DFT results

When the (11-20) surface of CaFCl (space group P6₃/mmc) (slab thickness = 7.8 Å) is calculated with r2SCAN meta-GGA (remark: doubtful: it includes the strain energy of another functional's geometry), the specific surface energy is 0.59 J m-2.
We ran DFT (PBEsol) on the (11-20) surface of LuScPCl (space group R3m) (slab thickness = 7.6 Å) and found that its specific surface energy is 1.16 J m-2.
We ran DFT (PBEsol) on Re2WMoO12 (space group P4mm) and found that its cell volume per atom is 13.4 Å³ per atom.
We ran HSE06 hybrid DFT on the (0001) surface of beta-Sn₃N₄ (space group P6₃/m) (slab thickness = 3.4 Å) and found that its electron affinity (EA) is 4.53 eV.
We ran DFT (PBEsol) on the (110) surface of zinc-blende InBi (slab thickness = 7.1 Å) and found that its mean nearest-neighbour (NN) spacing is 2.904 Å, its slab thickness d between the centres of the outermost atoms is 5.312 Å and its smallest interatomic separation is 2.901 Å.
We ran PBE0 on Hf-site Ta (Ta_Hf) (site 2 of 2) in ordered Hf₀.₇₅Zr₀.₂₅O₂ (space group Pmm2) (site fraction 1/6) and found that its calculated maximum gap around the Fermi energy is 4.137 eV, its calculated gap between the highest occupied and lowest unoccupied levels is 1.989 eV, its total spin magnetic moment of the cell is 0.996 μB and its largest on-site spin moment is 0.742 μB.
We ran PET-MAD-S 1.6 (machine-learned potential) on the (100) surface of monoclinic AlNbO₄ (slab thickness = 5.8 Å) and found that its specific surface energy is 0.74 J m-2.
We ran DFT-LDA on the (111) surface of L12 PtNi3 (space group Pm-3m) (4.2 Å film) and found that its workfunction is 5.29 eV.
We ran PBE+D3(BJ) on a freestanding sheet of HfPtSSe₃ (space group Cm) (4 ML) (remark: doubtful) and found that its IP is 5.11 eV.
We ran DFT (PBE) on GaAlBiAs (space group I2₁2₁2₁) (remark: doubtful: it includes the strain energy of another functional's geometry) and found that its formation enthalpy is -0.15 eV per atom.
When TaWS₄ (space group Pmma) is calculated with PBE+D3(BJ), the length of lattice vector a is 11.99 Å, the b is 3.233 Å, the unit cell dimension c is 5.609 Å, the crystallographic density D_x is 7.529 g/cm^3, the mean nearest-neighbour (NN) spacing is 2.423 Å and the average layer-to-layer distance is 5.997 Å.
We ran DFT-LDA on a neutral C interstitial in rhombohedral Al4C3 (space group R-3m) (28-atom cell, C-rich) and found that its E_f is 3.56 eV.
We ran PET-MAD-S 1.6+D3(BJ) (machine-learned potential) on a neutral S vacancy defect (v_S) (site 3 of 3) in ordered ZrS₁.₅Se₀.₅ (space group P3m1) (relative to the pure elements, supercell of 54 atoms) and found that its E_f is 3.05 eV.
When SnGeSi₄ (space group Imm2) is calculated with DFT (PBEsol), the polycrystalline transverse sound velocity is 3.663 km/s and the Debye temperature from elastic wave velocities is 427.6 K.
In experiments on Mg0.5Zn0.5O (alloy, P63mc), the band gap is 4.5 eV (film). When ordered Mg₀.₅Zn₀.₅O (space group Cm) is calculated with DFT (PBEsol), the calculated maximum gap around the Fermi energy is 1.954 eV and the calculated gap between the highest occupied and lowest unoccupied levels is 1.954 eV.
We ran RPBE on Be₃ZnSTeSe₂ (space group Cm) and found that its cell volume per atom is 20.0 Å³ per atom.
When Li4H8O4I3Cl (space group Pm) is calculated with DFT (PBEsol), the mean separation ⟨d⟩ between iodine and its 2 closest neighbors is 2.512 Å.
When Ru₃IrNi₂Al₆ (space group P4mm) is calculated with DFT (PBEsol), the length of lattice vector a is 4.156 Å and the unit cell dimension c is 8.894 Å.
We ran DFT-LDA on Se-site Bi (Bi_Se) in Cu₄OSe (space group P-43m) (site fraction 1/4) and found that its substitutional energy is 1.65 eV.
When B substituting for Si (site 4 of 4) in SiSn (space group P1) (1 in 16) is calculated with DFT-LDA, the substitutional energy is 0.88 eV.
We ran r2SCAN meta-GGA on NbVC2 (space group R-3m) and found that its DOS within ~0.4 eV of E_F is 0.422 states/eV per atom.
We ran AM05 on LiCa (space group P4/mmm) (remark: doubtful: the cell and its end members may not have kept one structure) and found that its mixing energy relative to Ca and Li in the Fm-3m structure is 10.96 meV per atom.
When Zn substituting for Ga in ScGaSb2 (space group R-3m) (25% Zn) is calculated with revTPSS, the DOS within ~0.4 eV of E_F is 0.633 states/eV per atom.
We ran r2SCAN meta-GGA on InGa₂AlSb₄ (space group P1) and found that its length of lattice vector a is 4.422 Å, its b is 7.654 Å and its unit cell dimension c is 7.662 Å.